r2SCAN with independent particles and HSE06's gap, at long wavelengths predicts that Si2As11 (space group P2/m) (gap: HSE06, wavelength: 589, thickness: 500) has a zero-frequency IPA refractive index n(0) of 3.66 and a zero-frequency birefringence at the independent-particle level of 0.510.
r²SCAN predicts that RuPtAl2 (101) (space group P4/mmm) has a workfunction of 4.63 eV.
r2SCAN+U predicts that MgNi3O4 (space group Pm-3m) has a mean atomic volume of 9.2 Å3/atom.
r2SCAN+rVV10 gives CsBi(CO3)2 (space group P21) a ρ_calc of 5.02 g/cc, a formation energy ΔEcp relative to the most competing phases of 31 meV atom⁻¹ and a cohesive energy of the solid of 5.18 eV per atom.
Boltzmann equation in PET-MAD, on a structure that the potential relaxed and DFT didn't gives MgAu2O4 (space group C2/c) (temperature: 300) a coherence (tunnelling) conductivity normalised to total κL at 300 K (BTE, MLIP force constants) of 7.11 %, a fraction of the scattering of heat-carrying phonons arising from four-phonon (4ph) processes at 300 K in a Boltzmann transport calculation with a machine learning interatomic potential (MLIP) of 11.8 %, a Λ at κ_cum/κL = 0.5 (MLP-based phonon BTE, 300 K) of 19.5 nm, a 300 K lattice thermal conductivity (LTC) along a from the Peierls–Boltzmann equation using a machine-learned potential of 3.57 W m⁻¹ K⁻¹, a lattice thermal conductivity κb at 300 K from BTE calculations with an ML potential of 3.80 W m⁻¹ K⁻¹ and a c-axis lattice thermal conductivity at 300 K from the Boltzmann transport equation with a machine-learned potential of 5.77 W m⁻¹ K⁻¹.
r²SCAN predicts that NaTaTe2 (space group P6_3/mmc) has a ρ_calc of 7.55 g/cc, a formation energy ΔEcp relative to the most competing phases of 58 meV atom⁻¹ and a cohesive energy of the solid of 4.02 eV per atom.
r2SCAN+rVV10 predicts that Cs5SnAs2P (space group P21/c) has a ρ_calc of 4.63 g/cc, a formation energy ΔEcp relative to the most competing phases of 11 meV atom⁻¹ and a cohesive energy of the solid of 2.46 eV per atom.
r2SCAN+rVV10 gives Ga2SnTe4 (space group I422) a formation energy per atom of -0.30 eV per atom.
r²SCAN predicts that Re5Al3 (space group P4/nmm) has a B0 of 264 GPa.
r²SCAN predicts that PbGeO4 (space group I4_1/a) has a ρ_calc of 8.42 g/cc, a formation energy ΔEcp relative to the most competing phases of 79 meV atom⁻¹ and a cohesive energy of the solid of 4.34 eV per atom.
PBEsol predicts that Li12MgZn12In4Ge16 (space group I-43m) has a G-modulus of 19 GPa and a modulus of elasticity in tension of 52 GPa.
r²SCAN predicts that V2H (space group C2/m) has a mean atomic volume of 9.6 Å3/atom.
r²SCAN predicts that Hf2WB6 (space group R-3m) has a G-modulus of 208 GPa and a modulus of elasticity in tension of 501 GPa.
r2SCAN+rVV10 gives α-quartz-type BPO4 a mean atomic volume of 9.4 Å3/atom. Experimentally, it has a volume of 9.48 Å³/atom (diffraction).
HSE06 gives LuTe2 (space group C2/m) (temperature: 300) a HSE06 lattice thermal conductivity κ_lat in the c direction at 300 K from the phonon Boltzmann equation of 3.80 W m⁻¹ K⁻¹.
r2SCAN+rVV10 predicts that MgTe9 (space group C2) has a B0 of 28 GPa.
r²SCAN gives Zn2Ga2O5 (space group Cm) a magnetic moment of 0.00 μ_B/atom.
r2SCAN+U gives W3SbO12(NO2) (space group R-3m) a formation energy per atom of -1.66 eV per atom.
G₀W₀@r2SCAN predicts that LaGaN2 (space group Pbca) has a calculated minimum direct gap minus fundamental gap from G0W0, excluding exciton binding of 0.02 eV.
r2SCAN+rVV10 gives Mg3HgS8 (space group R-3) a magnetic moment of 0.00 μ_B/atom.
Boltzmann equation in the hybrid HSE06, with Be's mass set to 27 gives CuBeO2 (space group P42/mmc) (temperature: 300, mass of: Be, mass: 27.0) (remark: without scattering by spins) a direction-averaged lattice thermal conductivity κ_lat at 300 K from the HSE06 phonon BTE with one element's atomic mass altered of 59.65 W m⁻¹ K⁻¹, a maximum directional κ_lat at T = 300 K from the phonon BTE with HSE06 force constants and an artificial mass for one element of 70.31 W m⁻¹ K⁻¹, a smallest eigenvalue of κ_lat (HSE06, phonon BTE, T = 300 K, one element's mass altered) of 38.34 W m⁻¹ K⁻¹, a κL,max/κL,min at 300 K (HSE06 phonon BTE, mass of one element altered) of 1.83, a directionally averaged lattice thermal conductivity of the isotopically pure crystal at 300 K from the Boltzmann transport equation using HSE06, with an altered atomic mass for one element of 62.07 W m⁻¹ K⁻¹ and a lattice thermal conductivity along the a axis at 300 K from the Boltzmann transport equation using HSE06, with the mass of one element altered of 70.31 W m⁻¹ K⁻¹.
the bands' velocities (r2SCAN, with PBEsol's spin-orbit correction) gives TiWN2 (space group P-6m2) (spin-orbit: if heavy) a r2SCAN plasma frequency of 1.59 eV.
an optimally tuned hybrid with spin-orbit coupling predicts that CdZn3(CN2)4 (space group C2) has a calculated band gap of 5.55 eV.
r²SCAN gives rutile-type SiO2 (temperature: 300) a largest eigenvalue of κ_lat (r2SCAN, phonon BTE, T = 300 K) of 119.31 W m⁻¹ K⁻¹, an isotropic average of the lattice thermal conductivity tensor at 300 K without isotopic disorder (phonon Boltzmann equation, r2SCAN meta-GGA) of 85.66 W m⁻¹ K⁻¹, a Γ_4ph/Γ_total of heat-carrying phonons at 300 K (r2SCAN, BTE) of 2.2 %, a Λ50 at 300 K (phonon BTE, r2SCAN) of 48.9 nm, a phononic thermal conductivity κph parallel to the crystallographic a axis at 300 K from the BTE at the r2SCAN level of 66.09 W m⁻¹ K⁻¹ and a b-axis lattice thermal conductivity at 300 K from the Boltzmann transport equation with r2SCAN of 66.09 W m⁻¹ K⁻¹. As measured, it has a thermal conductivity of 80 W/(m K) (single crystal, 295 K, time-domain thermoreflectance).